Simulation summary

| Crystal | Symmetry | Case | Method | Remark | Volume [Å³/atom] | lab value |
|---|---|---|---|---|---|---|
| Ag2GaAlO4 | P-3m1 | - | MACE-MPA-0 (machine-learned potential) | - | 12.0 | - |
| Cd2Zn2S3Se | P3m1 | +3% biaxial strain in the (0001) plane | GGA-PBEsol | - | 23.5 | - |
| LaCuOS | P4/nmm | -2% biaxial strain in the (001) plane | GGA-PBEsol | - | 15.9 | unstrained LaCuOS (P4/nmm): volume = 17.00 Å³/atom (diffraction) |
| SnGe5 | P3m1 | at 3 GPa | GFN1-xTB (tight binding) | - | 24.5 | - |
| V2AlC MAX phase | - | -2% biaxial strain in the (0001) plane | PET-OMAD-S (machine-learned potential) | - | 11.3 | - |
| B1 LaS | - | at 1.5 GPa | rSCAN | - | 25.0 | LaS (Fm-3m) at ambient pressure: volume = 25.08 Å³/atom (diffraction) |
| AsNbO4 | P-1 | - | r2SCAN meta-GGA | - | 13.8 | - |
| Al3P2As | P3m1 | +1% uniaxial strain along [0001] | PBE+D3(BJ) | - | 21.2 | - |
| Bi2O2Se | I4/mmm | - | GGA-PBE | - | 19.5 | volume = 18.49 Å³/atom (diffraction) |
| CuPt-ordered InGaSb2 | R3m | - | GGA-PBE | - | 33.3 | - |
| Ag2NiPtO4 | Pc | - | PBE+U | - | 13.6 | - |
| PbCdSeTe | R3m | - | PBE+D3(BJ) | doubtful | 35.3 | - |
| cubic PbHfO3 | Pm-3m | - | PBEsol+U | - | 13.8 | PbHfO3 (Pbam): volume = 13.97 Å³/atom (diffraction) |
| Nb2TaRe | P2/m | - | GGA-PBEsol | - | 16.6 | - |
| Ga2Se3 | P6122 | - | PET-OMat-S (machine-learned potential) | - | 26.5 | Ga2Se3 (Cc): volume = 24.56 Å³/atom (diffraction) |
| CdMg2ZnTe4 | P-42m | +1% uniaxial strain along [100] | CHGNet 0.3.0+D3(BJ) (machine-learned potential) | - | 32.1 | - |
| C14 Laves phase NbFe2 | P63/mmc | - | SevenNet-0 (machine-learned potential) | - | 13.0 | - |
| ordered Sn0.1Ge0.9 | Imm2 | -0.8% uniaxial strain along [001] | GGA-PBEsol | - | 23.8 | - |
| GaAl6As5Sb2 | R3m | -0.8% biaxial strain in the (0001) plane | GGA-PBEsol | - | 24.3 | - |
| GeBiSb3Te7 | P3m1 | -1.5% biaxial strain in the (0001) plane | r²SCAN+rVV10 | - | 31.8 | - |
| GeSi5 | C2/m | -1% uniaxial strain along [010] | PET-OMAD-S (machine-learned potential) | - | 20.3 | - |
| LaLuSc2O6 | P-3m1 | -0.5% biaxial strain in the (0001) plane | r2SCAN meta-GGA | - | 14.1 | - |
| GaSb | I-4m2 | - | PET-MAD-S 1.6 (machine-learned potential) | - | 23.4 | - |
| Al6NP5 | C222 | - | SevenNet-0 (machine-learned potential) | - | 18.6 | - |